DFT results

With r²SCAN+rVV10, we obtain for Y2LiKGe2S6 (P2_1/m, monoclinic) a net moment of 0.00 μB per atom.

Calculations on SrLaAlO4 (strontium lanthanum aluminate) (I4mm, tetragonal) with G0W0 from r²SCAN (with r²SCAN's spin-orbit coupling added) yield a theoretical least direct gap by G0W0 with spin-orbit coupling of 5.67 eV and a theoretical excess of the least direct gap over the band gap by G0W0 with spin-orbit coupling of 0.22 eV.

In experiments on Al2Se3 (defect wurtzite, P63mc), the density is 3.91 g/cm³. In experiments on Al2Se3 (wurtzite, P63mc), the band gap is 3.1 eV (298 K). With HSE06, we obtain for Al2Se3 (aluminum selenide) (Imm2, orthorhombic) a theoretical least direct gap of 2.46 eV, a density of 3.79 g/cm³ and an energy above competing phases of 21 meV/atom.

Calculations on NbTaS4 (P-6m2, hexagonal) with r²SCAN+rVV10 yield a density of 5.70 g/cm³, an energy above competing phases of 0 meV/atom and a states at Fermi level of 0.52 per eV per atom.

Experiment gives AlHfCo2 (Fm-3m) a saturation moment per atom of 0.203 μB (at 4.2 or 5 K). Calculations on Heusler AlHfCo2 with r2SCAN yield a largest atomic moment of 1.17 μB, a magnetisation of 0.00 T, a size of the spin polarisation at Fermi level of 0.00 % and a lead of parallel spins over the best other order of -37 meV per magnetic atom.

With r2SCAN, we obtain for nordenskiöldine (CaSnB2O6) a net moment of 0.00 μB per atom.

With r2SCAN, we obtain for CrY6O12 (R-3, rhombohedral) a net moment of 0.00 μB per atom.

With r2SCAN, we obtain for IrReMo2 (P2_1/m, monoclinic) (NSP calculation) an energy of formation of -0.04 eV per atom.

With a Pourbaix diagram (r²SCAN, with tabulated energies of ions and oxides), we obtain for TlCdZr12C6Te4 (P-6, hexagonal) (pH: 7) a driving force to decompose in water at pH 7 and 1.23 V of 6.40 eV per atom, a share of its atoms other than O and H that dissolve or leave as gas at pH 7 and 1.23 V of 40 % and a volume of the solids with oxygen that it turns into at pH 7 and 1.23 V, over its own of 1.2.

With r²SCAN+rVV10, we obtain for GaIn3Pt4Nb4 (P-43m, cubic) a shear modulus of 70 GPa and a Young's modulus of 186 GPa.

Calculations on GaFe9Ge2 (I4/mmm, tetragonal) with r2SCAN yield a density of 8.18 g/cm³, an energy above competing phases of 52 meV/atom, a cohesive energy of 4.42 eV/atom and a states at Fermi level of 0.60 per eV per atom.

With HSE06, we obtain for HgZn3Te4 (I-42m) a theoretical least direct gap of 1.56 eV and a theoretical band gap with spin-orbit coupling of 1.25 eV.

Calculations on BiAuCa2 (P2_1/m, monoclinic) with r2SCAN yield a shear modulus of 27 GPa and a Young's modulus of 66 GPa.

Calculations on Pb4Al2AuZr8N4 (Pm, monoclinic) with PBEsol yield an energy of formation of -0.92 eV per atom.

With r2SCAN, we obtain for Ti4Ni15Sb (P4/m) a shear modulus of 102 GPa and a Young's modulus of 264 GPa.

With band alignment in G0W0 (on r²SCAN's bands), we obtain for the KNa2InP2O8 (01-11) surface (P-3, trigonal) (remark: about 1.2 eV more on a face of like energy; a learned potential puts a cut that couldn't be used 0.07 J/m² lower) an ionisation energy by G0W0 at the most stable face of 7.80 eV and an electron affinity by G0W0 at the most stable face of 0.54 eV.

With r2SCAN, we obtain for RuZrTe (F-43m, cubic) a shear modulus of 67 GPa and a Young's modulus of 174 GPa.

Calculations on ZnInGaO4 (indium gallium zinc oxide) (P2/m, monoclinic) with r²SCAN+rVV10 yield an energy of formation of -1.94 eV per atom.

Calculations on the PdAgF4 (100) surface (C2/m, monoclinic) with r2SCAN yield an adsorption energy of CO by the try's functional of -0.52 eV and a length of the adsorbed CO's bond of 1.124 Å.

Calculations on MgAc2GeO6 (R-3, rhombohedral) with SCAN yield a volume of 12.2 Å³ per atom.

Calculations on HfK2O3 (Pnma, orthorhombic) with r2SCAN yield a hole self-trapping energy of 0.69 eV, a depth of the self-trapped hole's level of 2.18 eV and a depth of the level of a hole self-trapped on O of 2.18 eV.

Calculations on Pd6YSrB (F-43m, cubic) with r2SCAN yield a net moment of 0.00 μB per atom.

Calculations on Sn5In36CuNi17Na (P1, triclinic) with PBEsol yield an energy of formation of -0.16 eV per atom.

With r²SCAN+rVV10, we obtain for WSi2N4 (R3m, rhombohedral) a density of 6.87 g/cm³, an energy above competing phases of 13 meV/atom and a cohesive energy of 6.47 eV/atom.